* Al4 Bi1 Ga3 P6 (space group #160): DFT (LDA) (remark: doubtful: it includes the strain energy of another functional's geometry) formation energy from the elements -0.39 eV/atom
* Sn3Pt2S8Se2 (space group P3m1): DD-r²SCANH calculated E$_g$^dir 2.152 eV
* Al1 Ga3 In2 P6 (space group #115): DFT (r2SCAN) ρ 4.090 g cm⁻³, average nearest-neighbor distance 2.404 Å, a-axis lattice constant 3.957 Å, unit cell dimension c 16.90 Å, mean distance between the phosphorus site and the 4 closest atoms 2.430 Å
* Ag2 Ga2 S1 Se1 Te2 (space group #5): vdW-DF3-opt2 volume 26.4 Å3/atom
* Ag2 Cl3 K1 (space group #71): DFT-PBEsol bulk modulus 27 GPa
* O1 Se2 V1 Y1 (space group #12): PBEsol+DMFT largest paramagnetic-state d-shell local moment at long times 2.200 μB, max. d-shell μ$_{inst}$ 2.494 μB
* At1 La1 S1 (space group #12): SCAN+rVV10 volume 36.3 Å3/atom
* TiWAu (space group P-3m1): hybrid DFT (HSE06) average DOS within approximately ±0.2 eV of the Fermi level 0.617 states/eV per atom
* Ca3MgO (space group Pm-3m): DFT (r2SCAN) average DOS within approximately ±0.2 eV of the Fermi level 0.517 states/eV per atom, Drude plasma energy ħω_p averaged over directions 3.868 eV, orientationally averaged ρλ figure of merit 17.50 10⁻¹⁶ Ω m²
* Hf1 N3 V1 Zr1 (space group #187): DFT (r2SCAN) (remark: doubtful) phonon resistivity ρ$_{ph}$ perpendicular to c at T = 300 K 120.6 uOhm cm, phonon-induced electrical resistivity in the c direction at 300 K 111.7 uOhm cm, λ$_e$-ph 0.975, electron mean free path (EMFP) at 300 K 1.422 nm
* MoGe2C3 (space group P3m1), on the lattice of MoSi2C3: DFT-PBEsol average DOS within approximately ±0.2 eV of the Fermi level 0.191 states/eV per atom
* As1 B2 Sb1 (space group #160), lattice fixed to that of B$_2$PSb: GW (G₀W₀@HSE06) calculated E$_g$^dir 2.378 eV
* K1 N3 (space group #166): PBEsol+D3(BJ) volume 19.2 Å3/atom; vs experimental value: K1 N3 (I4/mcm): volume = 16.62 Å³/atom (diffraction)
* Co2 Si2 Y1 (space group #139), lattice fixed to that of YAu$_2$Si$_2$: DFT (r2SCAN) orientationally averaged ρλ figure of merit 12.86 10⁻¹⁶ Ω m², (ρλ)_ab 12.40 10⁻¹⁶ Ω m², (ρλ)_c 13.89 10⁻¹⁶ Ω m²
* Mn2 Pt1 W1 (space group #123), ε_[110] = +0.8%, uniaxial: DFT-PBEsol a-axis lattice constant 3.814 Å, unit cell dimension c 3.568 Å, ρ 15.64 g cm⁻³, average nearest-neighbor distance 2.611 Å, shortest Mn–neighbor distance in the first coordination shell 2.611 Å, d$_{max}$ from Mn to its first coordination shell 2.707 Å
* Mg5CdHfO8 (space group Immm): DFT-PBEsol volume 11.1 Å3/atom
* Ag1 In1 Li2 (space group #216): DFT (LDA) average DOS within approximately ±0.2 eV of the Fermi level 0.309 states/eV per atom, average band velocity magnitude at E$_F$ 10.54 10⁵ m/s
* Al1 Au1 In2 O6 (space group #2): DFT (r2SCAN) lowest zone-centre optic mode frequency (negative when imaginary) 90.71 cm-1, mean electronic dielectric constant ε$_∞$ 5.136, polarization-averaged long-wavelength refractive index 2.266
* Mg2La2Pd (space group I4/mmm), +3% biaxial strain in the (001) plane: DFT (r2SCAN) (remark: without LO-TO splitting) highest Γ-point phonon frequency 208 cm-1
* Au2 Co1 In2 (space group #156): DFT-PBEsol (remark: without LO-TO splitting) highest Γ-point phonon frequency 195 cm-1
* Pb2SnMgSe4 (space group Pm): DFT-PBEsol (remark: without LO-TO splitting) highest Γ-point phonon frequency 286 cm-1
* Al1 In1 Mg1 O4 (space group #160): PET-MAD-S 1.6+D3(BJ) (machine-learned potential) volume 11.0 Å3/atom
* Mg2ZnO3 (space group Immm), at 2 GPa: mBJ calculated E$_g$^dir 5.558 eV
* Ag1 B1 Hg2 S4 (space group #82): PET-OMat-S (machine-learned potential) volume 21.4 Å3/atom